Simulation summary

Crystal	Space group	Case	Functional	Calculated band gap [eV]	measured
Cd$_{2}$PbSe$_{4}$Zn	Cm	(010) biaxial strain, ε$_{∥}$ = +1.6%, ε$_{⊥}$ = 0	SCAN+rVV10	0.5	-
CuSi	Immm	-	BEEF-vdW	0.0	-
Ba3Si2Ge2	Immm	-	HSE06	0.0	-
GeI2	P63mc	-	HSE06	2.6	GeI2 (P-3m1): band gap = 2.59 eV (optical measurement)
Al$_{4}$S$_{2}$Se$_{3}$	C2/m	-	r2SCAN	0.0	-
ordered In$_{0.8}$Al$_{0.2}$N	Cm	(001) plane strained biaxially by -1%	HSE06	1.1	-
ordered CdSn$_{0.5}$Ge$_{0.5}$P$_{1.5}$As$_{0.5}$	P1	-	CAM-B3LYP	3.5	-
Ag$_{2}$P$_{2}$Se$_{7}$	C2/m	-	HSE06	0.0	-
Ge$_{4}$Ir	P3$_{1}$21	-	N12	0.0	-
COTe	R3m	+2% strain along [11$\bar{2}$0], no Poisson relaxation	SCAN0	4.9	-
BiInO3	Pna21	+0.8% uniaxial strain along [010]	HSE06	4.2	-
6H-SZn	P6$_{3}$mc	(10$\bar{1}$0) plane strained biaxially by +2%	HSE06	3.1	unstrained SZn (6H, P63mc): band gap = 3.84 eV